DFT results

DFT (PBE) run on ZB indium(III) phosphide finished: polycrystalline longitudinal sound velocity = 4.711 km s⁻¹, transverse elastic wave velocity in the polycrystal = 2.620 km s⁻¹, elastic-constant Debye temperature T_D = 291.6 K; vs lab value: longitudinal speed of sound = 5.13 km/s, transverse speed of sound = 3.1 km/s, Debye temperature = 321 K (zincblende, 300 K)
DFT-LDA run on zinc-blende indium(III) arsenide (F-43m) (remark: doubtful) finished: polycrystalline longitudinal sound velocity = 3.931 km s⁻¹, transverse elastic wave velocity in the polycrystal = 1.901 km s⁻¹, elastic-constant Debye temperature T_D = 209.9 K; vs lab value: longitudinal speed of sound = 4.35 km/s, transverse speed of sound = 2.35 km/s, Debye temperature = 249 K (sphalerite)
PET-OMAD-S (machine-learned potential) run on cubic scandium mononitride finished: polycrystalline longitudinal sound velocity = 9.634 km s⁻¹, transverse elastic wave velocity in the polycrystal = 6.075 km s⁻¹, elastic-constant Debye temperature T_D = 891.4 K; vs lab value: Debye temperature = 721 K
DFT (PBE) run on zinc-blende aluminium arsenide finished: polycrystalline longitudinal sound velocity = 5.792 km s⁻¹, transverse elastic wave velocity in the polycrystal = 3.331 km s⁻¹, elastic-constant Debye temperature T_D = 384.2 K; vs lab value: longitudinal speed of sound = 5.7 km/s (approximate, derived from GaAs/AlAs superlattice line frequencies with elastic model, along growth axis, Raman folded acoustic phonons), Debye temperature = 417 K (sphalerite)
rigid-ion Morse (force field) run on cubic SrSnO3 (Pm-3m) finished: polycrystalline longitudinal sound velocity = 6.670 km s⁻¹, transverse elastic wave velocity in the polycrystal = 3.849 km s⁻¹, elastic-constant Debye temperature T_D = 534.8 K
MACE-MPA-0 (machine-learned potential) run on rock-salt indium(II) selenide finished: polycrystalline longitudinal sound velocity = 3.038 km s⁻¹, transverse elastic wave velocity in the polycrystal = 1.633 km s⁻¹, elastic-constant Debye temperature T_D = 182.1 K; vs lab value: InSe (hexagonal): Debye temperature = 190 K
r2SCAN meta-GGA run on SrBiSbO6 (P312) finished: polycrystalline longitudinal sound velocity = 4.898 km s⁻¹, transverse elastic wave velocity in the polycrystal = 2.638 km s⁻¹, elastic-constant Debye temperature T_D = 353.3 K
DFT (PBE) run on In2Al2As2SbP (Pm) finished: polycrystalline longitudinal sound velocity = 4.641 km s⁻¹, transverse elastic wave velocity in the polycrystal = 2.618 km s⁻¹, elastic-constant Debye temperature T_D = 288.4 K
DFT (PBEsol) run on La2NbCrGe6 (P-3m1) finished: polycrystalline longitudinal sound velocity = 5.208 km s⁻¹, transverse elastic wave velocity in the polycrystal = 3.074 km s⁻¹, elastic-constant Debye temperature T_D = 374.9 K
PET-OMAD-S (machine-learned potential) run on In3Ga2AlN6 (Cm) finished: polycrystalline longitudinal sound velocity = 6.395 km s⁻¹, transverse elastic wave velocity in the polycrystal = 3.468 km s⁻¹, elastic-constant Debye temperature T_D = 488.7 K
DFT (PBEsol) run on MgZnCd2O4 (Amm2) finished: polycrystalline longitudinal sound velocity = 5.074 km s⁻¹, transverse elastic wave velocity in the polycrystal = 2.051 km s⁻¹, elastic-constant Debye temperature T_D = 283.0 K
DFT (PBE) run on fcc palladium finished: polycrystalline longitudinal sound velocity = 4.436 km s⁻¹, transverse elastic wave velocity in the polycrystal = 1.914 km s⁻¹, elastic-constant Debye temperature T_D = 259.0 K; vs lab value: longitudinal speed of sound = 4.68 km/s (polycrystal), transverse speed of sound = 1900 m/s (fcc), Debye temperature = 275 K (from elastic constants, elastic constants extrapolated to 0 K)